First-principles data

SOGGA run on SrGeBr6 in R-3m (remark: doubtful) finished: static dielectric constant = 7.5
DFT (PBEsol) run on NaRhS2 in R3m, #160 (remark: doubtful) finished: static dielectric constant = 15.0
DFT (PBEsol) run on Ca3Al3Ge2NbO14 in P321 finished: static dielectric constant = 23.2
DFT (PBEsol) run on LiBGeO4 in I-4 finished: static dielectric constant = 6.6; vs experiment: static permittivity 6.28 (polycrystal, 97% dense, Hakki-Coleman microwave resonator)
DFT (PBEsol) run on pyrite-type MgSe2 in Pa-3 finished: static dielectric constant = 11.3
r2SCAN meta-GGA run on Na5NpO6 in C2/m, #12, +0.75% equibiaxial strain in (100) finished: static dielectric constant = 12.0
DFT (PBEsol) run on RbGeBi in P63mc, #186 (remark: doubtful) finished: static dielectric constant = 22.3
DFT (PBEsol) run on Na2CdSnSSe3 in Cm (remark: doubtful) finished: static dielectric constant = 8.1
N12 run on Ba2AuP in R3m (remark: doubtful) finished: static dielectric constant = 15.9
DFT (PBEsol) run on HgZn5S4Te2 in R3, #146 (remark: doubtful) finished: static dielectric constant = 11.9
DFT (PBEsol) run on CdAuF5 in P-1, #2 finished: static dielectric constant = 6.2
DFT (PBEsol) run on BaMg2Si2O7 in C2/c, #15 finished: static dielectric constant = 10.0
DFT (PBEsol) run on CsLiHgTe2 in I-4m2, #119 (remark: doubtful) finished: static dielectric constant = 14.1
r2SCAN meta-GGA run on hexagonal ZnS, starting from the wurtzite structure finished: static dielectric constant = 8.4; vs experiment: ZnS (sphalerite, F-43m): static permittivity 8.32 (single crystal, clamped (constant strain))
r2SCAN meta-GGA run on Na2CrO4 in R-3 finished: static dielectric constant = 5.9
r²SCAN+D4 run on C8O4Te2 in Pnnm (remark: doubtful) finished: static dielectric constant = 6.2
DFT (PBEsol) run on Li2CN2 in I4/mmm, #139, -1% equibiaxial strain in (001) finished: static dielectric constant = 5.2
DFT (PBEsol) run on Cs2TiI6 in Fm-3m, #225 (remark: doubtful) finished: static dielectric constant = 11.8
DFT (PBEsol) run on SrPdBi2O6 in R3, #146 (remark: doubtful) finished: static dielectric constant = 33.7
r2SCAN meta-GGA run on K2UO4 in I4/mmm, #139 finished: static dielectric constant = 11.9
DFT (PBEsol) run on NaBiS2 in R3m, #160 finished: static dielectric constant = 35.1
DFT (PBEsol) run on Ba2TiSnO6 in Fm-3m, -1.5% biaxial strain in the (001) plane finished: static dielectric constant = 29.6
DFT (PBEsol) run on KIrS2 in P-3m1 finished: static dielectric constant = 10.7
DFT (PBEsol) run on KInAs in C2/m, #12 (remark: doubtful) finished: static dielectric constant = 15.0
DFT (PBEsol) run on RbKPb2As2 in P3m1, #156 (remark: doubtful) finished: static dielectric constant = 15.0
DFT (PBEsol) run on CsRb2ReO4 in I-4 finished: static dielectric constant = 9.0
r2SCAN meta-GGA run on Sc2GeO5 in C2/c, #15, -2% uniaxial strain parallel to [010] finished: static dielectric constant = 11.3
DFT (PBEsol) run on BeCdGeO4 in I-4 finished: static dielectric constant = 8.4
DFT (PBEsol) run on ScPb2NbO6 in Amm2, #38 finished: static dielectric constant = 48.3
DFT (PBEsol) run on Na4UO5 in I4/m, #87, +2.25% uniaxial strain parallel to [001] finished: static dielectric constant = 12.3
DFT (PBEsol) run on Ba2HfO4 in I4/mmm, #139, -1% equibiaxial strain in (110) finished: static dielectric constant = 31.8
DFT (PBEsol) run on AlBN2 in P3m1, #156 finished: static dielectric constant = 10.3